First-principles data

[revTPSS] ZnCaPN (P4/nmm): volume = 15.5 Å³/atom
[DFT (r2SCAN)] Al₂In₃Hf₃ (P6̄2m): volume = 20.5 Å³/atom
[LDA (VWN)] Mo₅V (Cmmm): density of states within about 0.2 eV of the Fermi level = 0.556 states/eV per atom
[rigid-ion Morse (force field)] Ca2TiO4 (I4/mmm): volume = 12.4 Å³/atom
[PET-OMAD-S (machine-learned potential)] In₅As₂Sb₃ (R3m): volume = 32.0 Å³/atom
[hybrid DFT (HSE06)] V₂LuErO₈ (I4̄): computed band gap = 4.38 eV; vs experiment: Lu0.5Er0.5VO4 (alloy, I41/amd): band gap 3.68 eV (diffuse reflectance)
[r²SCAN+SOC] AlCu₂Sc₃ (P4/mmm): density of states within about 0.4 eV of the Fermi level = 0.627 states/eV per atom
[DFT (r2SCAN)] MnP-type WP (Pnma): density of states within about 0.2 eV of the Fermi level = 0.363 states/eV per atom
[DFT (LDA)] TaTl₂CsO₄ (Cm): computed smallest direct gap = 3.284 eV
[DFT (PBEsol)] zinc telluride (ZnTe), +1.5% shear strain between [110] and [001]: energy relative to the unstrained cell = 0.625 meV/atom, shear stress = 0.486 GPa
[HISS+SOC] BiYK₂S₄ (P2/m) (remark: without LO-TO splitting): highest zone-center phonon frequency = 274 cm-1
[DFT (r2SCAN)] Mg₄SeTe₃ (I4̄2m), +1.6% biaxial strain in the (001) plane: static dielectric constant = 7.3
[PET-OMat-S (machine-learned potential)] GaSc₃ (I4/mmm) (remark: doubtful: the cell is unstable against strain in DFT): elastic constant C11 = 14.14 GPa, elastic constant C12 = 115.9 GPa, elastic constant C13 = 48.61 GPa, elastic constant C33 = 71.95 GPa, elastic constant C44 = 33.42 GPa
[DFT (r2SCAN)] LiCsI₂ (Immm): lattice constant a = 4.748 Å, lattice constant b = 8.332 Å, lattice constant c = 17.44 Å, density = 3.789 g/cm³, mean distance to the nearest neighbour = 3.051 Å, mean distance from Cs to its 16 nearest neighbours = 4.389 Å
[hybrid DFT (HSE06)] aluminum arsenide (AlAs), +0.5% biaxial strain in the (111) plane: computed band gap = 2.09 eV; vs experiment: unstrained AlAs (cubic, F-43m): band gap 2.16 eV (indirect)
[hybrid DFT (HSE06)] MoSc₂Si₅ (I4mm): computed band gap = 0.00 eV